Q: What does HSE12s give for HfPdSi (P21/m)?
A: The calculated E<sub>gap</sub> is 0.00 eV.

Q: What does HSE03 give for an isolated sheet of CdAg<sub>2</sub>P<sub>2</sub>S<sub>6</sub> (C2/c, monoclinic) (2 layers)?
A: The calculated E<sub>gap</sub> is 2.84 eV.
In the lab, bulk CdAg2P2S6 (C2/c) shows a band gap of 2.49 eV (298 K, diffuse reflectance).

Q: What does PET-MAD-S 1.6 (machine-learned potential) give for Ra<sub>3</sub>BaF<sub>8</sub> (Pm-3m, cubic)?
A: The polycrystalline transverse sound velocity is 1.934 km/s and the elastic-constant Debye temperature T<sub>D</sub> is 230.6 K.

Q: What does r²SCAN give for the (10-10) surface of ZnBi2O6 (P-31m) (9.5 Å film)?
A: The ionisation energy is 7.10 eV.

Task: estimate the r²SCAN result for the (110) surface of Cr<sub>2</sub>MnAg<sub>2</sub>S<sub>6</sub> (C2/m, monoclinic) (10.1 Å film).
Answer: maximum local spin moment 3.296 μB

Q: What does r²SCAN give for Ni<sub>2</sub>Fe (P-62m, hexagonal) (remark: doubtful: it includes the strain energy of another functional's geometry)?
A: The formation enthalpy is -0.02 eV/atom.

Task: estimate the GGA-PBEsol result for a neutral Cu-on-Ru antisite defect in Al<sub>4</sub>CuRu (P4/mmm, tetragonal) (24-atom cell).
Answer: average DOS within approximately ±0.4 eV of the Fermi level 0.430 states/eV per atom

Q: What does HSE give for a Fe dopant on a Mn site in MnMoV<sub>2</sub> (Fm-3m, cubic) (1 in 8)?
A: The average DOS within approximately ±0.4 eV of the Fermi level is 0.509 states/eV per atom.

Q: What does GGA-PBEsol give for the (010) surface of Mo<sub>2</sub>Si<sub>3</sub>Ge (Amm2, orthorhombic) (4.6 Å film)?
A: The surface formation energy is 2.20 J/m².

Q: What does HSE give for a Hg dopant on a Sb site in InSn<sub>2</sub>SbTe<sub>5</sub> (P2<sub>1</sub>, monoclinic) (1 in 4) (remark: doubtful: it includes the strain energy of another functional's geometry)?
A: The substitution energy E<sub>sub</sub> is 0.72 eV.

Task: estimate the DFT-LDA result for a neutral Zn vacancy (next to 3 S and 1 Se) in Zn5S2SeTe2 (R3m) (40-atom cell, from the pure elements).
Answer: ΔE<sub>f</sub> 2.87 eV

Task: estimate the GGA-PBEsol result for the (100) surface of MnMg<sub>4</sub>STe<sub>4</sub> (I-4, tetragonal) (9.8 Å film).
Answer: surface formation energy 0.60 J/m²

Q: What does AM05 give for a neutral Si vacancy defect in InLa<sub>2</sub>Si<sub>2</sub> (P4/mbm, tetragonal) (30-atom cell)?
A: The average DOS within approximately ±0.4 eV of the Fermi level is 0.487 states/eV per atom.

Task: estimate the r2SCAN+rVV10 result for a Ga dopant on a Fe site in FeLi<sub>2</sub>Br<sub>4</sub> (Cmmm, orthorhombic) (1 in 4).
Answer: net magnetic moment of the simulation cell (spin only) 13 μB and maximum local spin moment 3.643 μB

Q: What does PET-OMat-S (machine-learned potential) give for a Na dopant on a Ge site in GaMnGe (P4/nmm, tetragonal) (1 in 8)?
A: The substitution energy E<sub>sub</sub> is 1.84 eV.

Task: estimate the PET-MAD-S 1.6 (machine-learned potential) result for TlCsTe (P3m1, trigonal).
Answer: lowest Γ-point phonon frequency excluding acoustic modes (imaginary reported as negative) 56.32 cm-1

Task: estimate the vdW-DF2 result for an isolated sheet of OsKOCl<sub>4</sub> (C2/m, monoclinic) (2 layers) (remark: doubtful).
Answer: workfunction 7.10 eV

Q: What does SOGGA give for Al<sub>2</sub>PtSr (R-3m, rhombohedral)?
A: The average DOS within approximately ±0.2 eV of the Fermi level is 0.716 states/eV per atom and the mean Fermi velocity ⟨v<sub>F</sub>⟩ is 4.062 10⁵ m/s.

Q: What does HSE12 give for the (010) surface of NiIrY<sub>2</sub> (Amm2, orthorhombic) (11.6 Å film) (remark: doubtful: it includes the strain energy of another functional's geometry)?
A: The surface formation energy is 1.43 J/m².

Q: What does GGA-PBEsol give for the (11-20) surface of FeBaTeO<sub>6</sub> (P312, trigonal) (10.2 Å film)?
A: The maximum local spin moment is 2.974 μB.

Task: estimate the r²SCAN result for a neutral Se-on-S antisite defect in Y<sub>2</sub>SSe<sub>2</sub> (Immm, orthorhombic) (35-atom cell).
Answer: mean radial shift ⟨Δr⟩ of the defect's first neighbours (negative if inward) 0.062 angstrom and maximum change in position of a host atom 0.062 angstrom

Q: What does r²SCAN give for the (110) surface of InIr<sub>2</sub>Mg (Fm-3m, cubic) (8.9 Å film) (remark: doubtful)?
A: The average DOS within approximately ±0.2 eV of the Fermi level is 0.611 states/eV per atom.

Task: estimate the DFT-LDA result for AlCu<sub>2</sub>Ag (P4mm, tetragonal).
Answer: average DOS within approximately ±0.2 eV of the Fermi level 0.272 states/eV per atom and mean Fermi velocity ⟨v<sub>F</sub>⟩ 10.59 10⁵ m/s

Task: estimate the GGA-PBEsol result for the (100) surface of Co<sub>2</sub>LaP<sub>2</sub> (P4/nmm, tetragonal) (8.0 Å film).
Answer: calculated E<sub>gap</sub> 0.00 eV
In the lab, bulk Co2LaP2 (I4/mmm) shows a band gap of 0 eV (a metal, no gap).